DFT results

## potassium lanthanum sulfide (KLaS2) in No. 166, +3% axial strain along [1-100] at fixed cross-section
HSE06 results
remark: without LO-TO splitting
highest Γ-point phonon frequency: 237 cm⁻¹

## Cd2ZnSeTe2 in No. 8
PET-MAD-S 1.6 (machine-learned potential) results
remark: without LO-TO splitting
highest Γ-point phonon frequency: 202 cm⁻¹

## NaGaP2Se3S3 in No. 1
r2SCAN+D3(BJ) results
remark: without LO-TO splitting
highest Γ-point phonon frequency: 556 cm⁻¹

## Ti3PtCo2 in P4/mmm
PBEsol results
remark: without LO-TO splitting
highest Γ-point phonon frequency: 286 cm⁻¹

## Na2TaBiO6 in R3, -1.6% biaxial strain in the (0001) plane
r2SCAN results
remark: without LO-TO splitting
highest Γ-point phonon frequency: 838 cm⁻¹

## beryllium telluride (BeTe) in No. 129
rev-vdW-DF2 results
remark: without LO-TO splitting
highest Γ-point phonon frequency: 540 cm⁻¹
experiment: BeTe (F-43m): highest zone-centre phonon = 461 cm⁻¹ (film, Raman scattering)

## LiHfPtIn in No. 216
PBEsol results
remark: without LO-TO splitting
highest Γ-point phonon frequency: 378 cm⁻¹

## VAu7 in No. 225
HSE06 results
remark: without LO-TO splitting
highest Γ-point phonon frequency: 168 cm⁻¹

## cobalt disilicide (CoSi2) in No. 140, at a pressure of 1.5 GPa
PBEsol results
remark: without LO-TO splitting
highest Γ-point phonon frequency: 441 cm⁻¹

## Zr2SnPtS8 in P3m1, on the lattice of Ti2SnPtS8
rVV10 results
remark: without LO-TO splitting
highest Γ-point phonon frequency: 363 cm⁻¹

## Ca2HfOS3 in No. 71
AM05 results
remark: without LO-TO splitting
highest Γ-point phonon frequency: 539 cm⁻¹

## RbClF2 in No. 166
PBEsol results
remark: without LO-TO splitting
highest Γ-point phonon frequency: 458 cm⁻¹

## pyrite-type silicon diarsenide in No. 205
r2SCAN results
remark: without LO-TO splitting
highest Γ-point phonon frequency: 317 cm⁻¹

## LaFe2Si in R-3m
PBEsol results
remark: without LO-TO splitting
highest Γ-point phonon frequency: 419 cm⁻¹

## MgCuO2 in No. 123
BLYP results
remark: without LO-TO splitting
highest Γ-point phonon frequency: 667 cm⁻¹

## Mg2GaBiO6 in No. 146, (10-10)-plane biaxial strain: -4.5%
r2SCAN results
remark: without LO-TO splitting
highest Γ-point phonon frequency: 700 cm⁻¹

## InGaO3 in No. 36, +1.5% axial strain along [100] at fixed cross-section
HSE06+D3(BJ) results
remark: without LO-TO splitting
highest Γ-point phonon frequency: 732 cm⁻¹

## ordered Sr0.5Ca0.5O2 in No. 13
HSEsol results
remark: without LO-TO splitting
highest Γ-point phonon frequency: 978 cm⁻¹

## YScSi in No. 129
PBEsol results
remark: without LO-TO splitting
highest Γ-point phonon frequency: 266 cm⁻¹

## YRhCuSi2 in No. 119
PBEsol results
remark: without LO-TO splitting
highest Γ-point phonon frequency: 427 cm⁻¹

## Nb3Rh in No. 223, (001)-plane biaxial strain: +0.75%
HSE06 results
remark: without LO-TO splitting
highest Γ-point phonon frequency: 323 cm⁻¹

## ordered Cd0.25Zn0.75Se0.5Te0.5 in No. 160, +0.75% strain applied along the [11-20] axis
Stillinger-Weber (force field) results
remark: without LO-TO splitting
highest Γ-point phonon frequency: 308 cm⁻¹

## ReIr3 in P63/mmc
r2SCAN results
remark: without LO-TO splitting
highest Γ-point phonon frequency: 197 cm⁻¹

## ZrVGa in P4/nmm, on the lattice of ZrVSi
HSE06 results
remark: without LO-TO splitting
highest Γ-point phonon frequency: 298 cm⁻¹